SrNiAl$_4$ (Cmcm) was studied in r2SCAN meta-GGA, where its mean atomic volume equals 18.6 Å^3/atom.

CdBe$_4$Te$_5$ (I-4m2) was studied in HSE06+D3, where its mean atomic volume equals 23.4 Å^3/atom.

Within r²SCAN+rVV10, AgMgGaSe$_3$ (Cc) is found to have a mean atomic volume of 25.0 Å^3/atom.

CdMnSn$_2$O$_6$ (R3) was studied in r2SCAN meta-GGA, where its mean atomic volume equals 12.5 Å^3/atom.

Within HSEsol, Sn2O3 (P21/c) is found to have a mean atomic volume of 14.7 Å^3/atom.

Within r2SCAN meta-GGA, SnSe2 (Pa-3) is found to have a mean atomic volume of 25.1 Å^3/atom. Experimentally, SnSe2 (P-3m1) has a volume of 25.73 Å³/atom (diffraction).

alpha-TiAu was studied in DFT (PBEsol), where its mean atomic volume equals 16.4 Å^3/atom. Experimentally, TiAu (Pm-3m) has a volume of 17.23 Å³/atom (diffraction).

KPt2S3 (R-3m) was studied in r2SCAN meta-GGA, where its mean atomic volume equals 23.2 Å^3/atom. Experiment gives it a volume of 22.63 Å³/atom (diffraction).

Within r2SCAN meta-GGA, Zr4N3 (R-3m) is found to have a mean atomic volume of 13.9 Å^3/atom.

Within r²SCAN+rVV10, Ca$_6$Bi$_3$O (Cc) is found to have a mean atomic volume of 33.0 Å^3/atom.

Within OFR2, CoAl$_6$Ge$_2$ (P-62m) is found to have a mean atomic volume of 15.7 Å^3/atom.

Within r2SCAN meta-GGA, Mn$_3$Co$_4$Ga (I4/mmm) is found to have a mean atomic volume of 11.4 Å^3/atom.